Compound  Space group  Case  Functional  Remark  Result  measured
orthorhombic Pt4ZnLa  Cmmm, no. 65  -  PBE  -  DOS within ~0.4 eV of EF 0.402 states/eV per atom  -
IrRuSi2  -  slab cut parallel to the (110) plane, about 15 Å thick, with palladium in place of the outermost ruthenium  r2SCAN  -  theoretical energy band gap 0.0 eV  -
rhombohedral HgBe3S2Se2  R3m, no. 160  (11-20) slab, film 5.5 angstroms in thickness  PBEsol  -  mean distance to the closest neighbouring atom 2.156 Å; vertical distance between the film's topmost and bottommost nuclei 4.821 Å; shortest nearest-neighbor distance 2.022 Å  -
tetragonal ordered Sc0.5Al0.5YN2  P-42m, no. 111  point defect V_{Y}×, 32-atom supercell  PBEsol  -  total spin moment per cell 3 Bohr magnetons; largest atomic spin magnetic moment 0.399 Bohr magnetons  -
trigonal WSTe  P-3m1, no. 164  two-dimensional structure, 1L  rev-vdW-DF2  -  theoretical min. direct gap 1.594 eV  -
cubic Zn3BeS4  P-43m, no. 215  -  PBE  -  incompressibility 75 GPa  -
cubic ordered Cs0.75Rb0.25H  Pm-3m, no. 221  -  SCAN  -  effective mass of electrons 0.48 m_0  -
monoclinic AuLiI4  P2_1/c, no. 14  -  r2SCAN+D3(BJ)  -  volume 34 Å³ per atom  volume = 33.09 Å³/atom (diffraction)
hexagonal ordered GaTe0.5Se0.5  P-6m2, no. 187  point defect Bi_{Te}, substitution level 1/8  PBE+D3(BJ)  doubtful  total spin moment per cell 0.446 Bohr magnetons; largest atomic spin magnetic moment 0.074 Bohr magnetons  -
trigonal ZnSiN2  P3m1, no. 156  (11-20) slab, film 9.1 angstroms in thickness  optB88-vdW  -  IP 5.3 eV  -
cubic HfCrSr2O6  Fm-3m, no. 225  -  r2SCAN  -  DOS within ~0.4 eV of EF 0.311 states/eV per atom; near-EF spin polarization 99.76 %; largest atomic spin magnetic moment 2.063 Bohr magnetons  -
hexagonal FeSe  P6_3/mmc, no. 194  (10-10) slab, film 6.6 angstroms in thickness  PBE  -  net magnetization 1.4 μ_B/atom  -
triclinic ordered Cd0.6Zn0.4S0.6Te0.1Se0.3  P1, no. 1  -  PBEsol  -  orientationally averaged effective hole mass (harmonic average) 0.232 m_0; ΔH_mix relative to Cd3Zn2S3Se2 (Cm) and Cd3Zn2S3Te2 (Cm) 0.353 meV per atom  -
monoclinic CuP2  P2_1/c, no. 14  (001) slab, film 13.9 angstroms in thickness  PBE  -  mean distance to the closest neighbouring atom 2.224 Å; vertical distance between the film's topmost and bottommost nuclei 12.84 Å; shortest nearest-neighbor distance 2.159 Å  -
hexagonal InGaO3  P63/mmc  -  LDA  -  volume 11 Å³ per atom  volume = 11.42 Å³/atom (diffraction)
TaNbGa6  P4/mmm  Zn substituting for Ga (next to 8 Ga and 4 Ta), 1 in 24  PBEsol  -  DOS within ~0.4 eV of EF 0.190 states/eV per atom  -
δ′-NbN  -  (10-10) slab, film 5.1 angstroms in thickness  PBEsol  -  E_vac − EF 3.6 eV  NbN (phase not stated): work function = 3.92 eV
Au  -  (111) slab, film 12.0 angstroms in thickness  EAM (force field)  -  surface energy 0.8 J/m2  Au (Fm-3m): mean surface energy = 1.35 J/m² (solid-vapor)
hexagonal MnSrO3  P6_3/mmc, no. 194  -  PBEsol  not the ground state  formation enthalpy -2.3 eV per atom  -
rhombohedral GaSc3O6  R3, no. 146  -  SevenNet-0 (machine-learned potential)  -  volume 11 Å³ per atom  -
L12 Co3Ta  Pm-3m, no. 221  (111) slab, film 8.3 angstroms in thickness  PBEsol  -  surface energy 3.1 J/m2  -
monoclinic NbTaAlYO8  P2, no. 3  -  PBEsol  -  effective mass of electrons 3.72 m_0  -
NaScSTe  R3m  -  BLYP  -  orientationally averaged effective hole mass (harmonic average) 0.376 m_0  -
In4AlGaP4As2  Cm  -  revPBE  -  volume 26 Å³ per atom  -
orthorhombic HfGeO4  Cmmm, no. 65  (010) slab, film 10.0 angstroms in thickness  PBE  -  IP 6.9 eV  -
tetragonal Fe2BaPAs  I4mm, no. 107  (100) slab, film 3.8 angstroms in thickness  PBEsol  doubtful  mean distance to the closest neighbouring atom 2.394 Å; vertical distance between the film's topmost and bottommost nuclei 3.639 Å; shortest nearest-neighbor distance 2.145 Å  -
PdNiSi2  Pmc21  (010) surface, 5.8 Å film  PBE  doubtful: it includes the strain energy of another functional's geometry  surface energy 1.7 J/m2  -
orthorhombic WRuO5  Amm2, no. 38  point defect N_{O} (next to 2 W), +0.75% biaxial strain in the (100) plane (indexed on the ordered cell), 5% N doping  r2SCAN  -  DOS within ~0.4 eV of EF 0.228 states/eV per atom  -
monoclinic ordered Al0.75In0.25P0.5Sb0.5  Cm, no. 8  (010) slab, film 4.2 angstroms in thickness  PBEsol  -  E_vac − E_CBM 3.5 eV  -
rhombohedral ZnCoO3  R-3, no. 148  -  SCAN  -  largest atomic spin magnetic moment 0.517 Bohr magnetons  -
trigonal Mn2CaPAs  P3m1, no. 156  (11-20) slab, film 7.5 angstroms in thickness  LDA  -  mean distance to the closest neighbouring atom 2.344 Å; vertical distance between the film's topmost and bottommost nuclei 6.049 Å; shortest nearest-neighbor distance 2.207 Å  -
tetragonal Pt5Pd3  I4/mmm, no. 139  -  LDA  doubtful: it includes the strain energy of another functional's geometry  mixing enthalpy (reference states: Pt and Pd, both in space group Fm-3m) -33.81 meV per atom  -